DFT results

C<sub>6</sub>H<sub>10</sub>N<sub>2</sub>O<sub>4</sub> (Ibam) (at 8 GPa) was studied in r²SCAN+D3(BJ), where its hole effective mass (harmonic mean over directions) equals 5.474 m_0.

Within r2SCAN meta-GGA, CaO<sub>8</sub>S<sub>2</sub>Sr (R-3) is found to have a hole effective mass (harmonic mean over directions) of 2.828 m_0.

Within r2SCAN meta-GGA, Ca<sub>2</sub>CdMgP<sub>4</sub>Sr<sub>2</sub> (Cm) (+1% uniaxial strain along [100]) is found to have a hole effective mass (harmonic mean over directions) of 0.455 m_0, a strain-induced change in total energy of 0.516 meV per atom and a uniaxial stress (tension positive) of 0.686 GPa.

Ti3Si2GeN8 (Cm) (at 10 GPa) was studied in LAK (remark: doubtful), where its hole effective mass (harmonic mean over directions) equals 0.831 m_0.

Within r2SCAN meta-GGA, orthorhombic distrontium germanide (Pnma) (on the lattice of Sr2Si) is found to have a hole effective mass (harmonic mean over directions) of 0.371 m_0.

Within BLYP, Pb<sub>5</sub>Se<sub>7</sub>Sn<sub>2</sub> (Immm) (Immm order with 43% unlike pairs) (remark: doubtful: the gap is so narrow that the bands may be inverted) is found to have a hole effective mass (harmonic mean over directions) of 0.097 m_0.

Within DFT (PBEsol), KCoO2 (P63/mmc) is found to have a hole effective mass (harmonic mean over directions) of 4.977 m_0, a G<sub>VRH</sub> of 84.07 GPa, an isotropic Young's modulus in the Voigt–Reuss–Hill (VRH) scheme of 211.2 GPa, an elastic stiffness c11 of 287.1 GPa and an elastic stiffness c12 of 94.10 GPa.

Within DFT-LDA, BaAg2HfSe4 (I222) is found to have a hole effective mass (harmonic mean over directions) of 0.269 m_0.

Within r²SCAN+rVV10, Si2H2Cl4 (P21/c) (remark: doubtful) is found to have a hole effective mass (harmonic mean over directions) of 5.935 m_0.

HfO<sub>6</sub>Pb<sub>2</sub>Ti (P4/mmm) was studied in rSCAN, where its hole effective mass (harmonic mean over directions) equals 0.461 m_0.

Mn2GeI6 (C2/m) was studied in r²SCAN+rVV10, where its hole effective mass (harmonic mean over directions) equals 0.777 m_0 and its maximum spin magnetic moment on a single atom equals 4.634 μB.

CuMnO<sub>2</sub> (P-1) (+2% uniaxial strain along [100], other dimensions held) was studied in DFT (PBEsol), where its hole effective mass (harmonic mean over directions) equals 1.709 m_0, its maximum spin magnetic moment on a single atom equals 3.502 μB and its uniaxial stress (tension positive) equals 4.626 GPa. In the lab, unstrained CuMnO2 (triclinic, magnetically ordered, P-1) shows an ordered moment of 3.05 μB (powder, for Mn, earlier neutron diffraction).

Within r²SCAN+D4, C<sub>2</sub>N<sub>2</sub>S (Cmce) (on the lattice of C2N2Se) is found to have a hole effective mass (harmonic mean over directions) of 2.236 m_0.

C<sub>26</sub>H<sub>18</sub>Se<sub>2</sub> (P-1) was studied in TASK (remark: doubtful), where its hole effective mass (harmonic mean over directions) equals 4.397 m_0.

cubic CaSiO3 perovskite (Pm-3m) was studied in AM05, where its hole effective mass (harmonic mean over directions) equals 0.858 m_0.

H<sub>11</sub>NO<sub>2</sub>Si<sub>4</sub>Te (Pmn2<sub>1</sub>) was studied in rVV10 (remark: doubtful), where its hole effective mass (harmonic mean over directions) equals 4.459 m_0.

tetragonal SrHfO3 (I4/mcm) (+1.5% uniaxial strain along [110], other dimensions held) was studied in SCAN+rVV10 (remark: doubtful), where its hole effective mass (harmonic mean over directions) equals 2.164 m_0.

Al<sub>2</sub>S<sub>2</sub>Se<sub>3</sub> (Cm) (+2% uniaxial strain along [010], other dimensions held) was studied in r2SCAN meta-GGA, where its hole effective mass (harmonic mean over directions) equals 3.183 m_0, its strain-induced change in total energy equals 2.927 meV per atom and its uniaxial stress (tension positive) equals 2.026 GPa.

Within r2SCAN meta-GGA, silicon(IV) oxide (SiO<sub>2</sub>) (Ama2) (at 4 GPa) is found to have a hole effective mass (harmonic mean over directions) of 4.720 m_0.

neon (Ne) (Im-3m) was studied in r²SCAN+D3(BJ) (remark: doubtful: two programs disagree under rVV10), where its hole effective mass (harmonic mean over directions) equals 5.624 m_0.

Within DFT (PBEsol), triclinic bismuth orthoniobate (+0.5% biaxial strain in the (010) plane) is found to have a hole effective mass (harmonic mean over directions) of 1.324 m_0, a strain-induced change in total energy of 0.323 meV per atom and a mean in-plane stress σ<sub>∥</sub> (positive = tensile) of 0.919 GPa.

Within r²SCAN+D3(BJ), C12H10Cl2HgN2O4 (P-1) (at 1 GPa) (remark: doubtful) is found to have a hole effective mass (harmonic mean over directions) of 1.844 m_0.

ordered Ga<sub>0.25</sub>Al<sub>0.75</sub>P (P-43m) was studied in GLLB-SC, where its hole effective mass (harmonic mean over directions) equals 0.355 m_0.

BaMnO<sub>4</sub>Zn (Fmm2) was studied in r2SCAN meta-GGA (remark: doubtful), where its hole effective mass (harmonic mean over directions) equals 1.485 m_0.